Calculated properties

| Crystal | Space group | System | Method | Remark | Calculated E$_{g}$ (direct) [eV] | lab value |
|---|---|---|---|---|---|---|
| YPtAs | F$\bar{4}$3m, no. 216 | lattice parameters set to YPtSb values | PBE0 | doubtful: the run may have ended in a false, metastable or unconverged electronic or spin state | 0.502 | - |
| zinc-blende GaP | F-43m | -1.2% biaxial strain in the (001) plane | revPBE | - | 2.047 | unstrained GaP (F-43m): smallest direct gap = 2.77 eV (E0 transition) |
| B3N2As | I-4m2 | -3% uniaxial strain along [100], other dimensions held | HSE | - | 1.398 | - |
| C | R-3m | at 4 GPa | optB88-vdW | doubtful: the gap is so narrow that the bands may be crossed or inverted | 0.412 | C (diamond, Fd-3m) at ambient pressure: smallest direct gap = 7.02 eV (single crystal, 295 K, reflectance) |
| rock salt CaSe | - | uniaxial [001] strain of +2.25%, laterally clamped | GW (G₀W₀@PBE) | - | 4.644 | unstrained CaSe (Fm-3m): smallest direct gap = 4.9 eV |
| CaC2-I | I4/mmm | +3% uniaxial strain along [110], other dimensions held | PBE0@PBE | - | 4.526 | - |
| zinc-blende AlP | F-43m | +2% biaxial strain in the (001) plane | GW (G₀W₀@PBE) | - | 3.889 | unstrained AlP (F-43m): smallest direct gap = 3.6 eV (298 K) |
| ordered Mg$_{0.5}$Cd$_{0.5}$S | P3m1, no. 156 | - | GGA-PBE | - | 1.756 | - |
| Cu$_{2}$HgI$_{4}$ | P$\bar{4}$2m, no. 111 | - | PBEsol+D3(BJ) | - | 0.413 | Cu2HgI4 (I-42m): band gap = 1.96 eV (film, optical measurement) |
| MgLi2O2 | P-3m1 | - | GW (G₀W₀@PBE) | - | 7.730 | - |
| GaB$_{2}$N$_{2}$P | P3m1, no. 156 | - | r2SCAN0 | - | 3.084 | - |
| ordered Sn$_{0.5}$Ge$_{0.5}$O$_{2}$ | Cmmm, no. 65 | - | HSE | - | 2.836 | - |
| NaCl-type SrSe | - | [001], [110] shear strain component = +2.25% | LDA | - | 2.433 | unstrained SrSe (Fm-3m): smallest direct gap = 4.47 eV (single crystal, optical spectra) |
| 6H-SiC | P6$_{3}$mc, no. 186 | (11$\bar{2}$0) in-plane biaxial strain of +2.4%, no out-of-plane cell relaxation | GGA-PBEsol | - | 2.909 | unstrained SiC (3C, F-43m): smallest direct gap = 6.0 eV (298 K) |
| AlAs | - | (111) plane strained biaxially by -2% | B3LYP | - | 3.529 | unstrained AlAs (zincblende, F-43m): smallest direct gap = 3.14 eV (300 K, transmission) |
| YAlN$_{2}$ | P4/nmm, no. 129 | - | GGA-PBE | - | 0.390 | - |
| CdTe | - | - | GW (G₀W₀@PBEsol) | - | 1.386 | band gap = 1.56 eV (bulk) |
| LiBGeO$_{4}$ | I$\bar{4}$, no. 82 | - | GGA-PBEsol | - | 4.982 | - |
| chalcopyrite AgInS$_{2}$ | I$\bar{4}$2d, no. 122 | - | PBE0@PBE | - | 2.079 | band gap = 1.9 eV (chalcopyrite) |
| TlBr | Fm$\bar{3}$m, no. 225 | lattice parameters set to TlCl values | PBE0 | - | 2.700 | unstrained TlBr (Pm-3m): smallest direct gap = 3.05 eV (optical) |
| rock-salt SrO | Fm-3m | - | GGA-PBEsol | - | 3.236 | smallest direct gap = 5.79 eV (NaCl type, single crystal, 2 K, direct gap at X point) |
| KTcSe4 | I41/a | - | GGA-PBEsol | doubtful: the gap is so narrow that the bands may be crossed or inverted | 0.150 | - |
| w-BN | P6$_{3}$mc, no. 186 | at a pressure of 4 GPa | r²SCAN | - | 8.997 | BN (hexagonal (h-BN), P63/mmc): smallest direct gap = 6.4 eV (film, 300 K, photocurrent spectroscopy) |
| MgGeO$_{2}$ | R$\bar{3}$m, no. 166 | - | HSE06@PBE | - | 2.544 | - |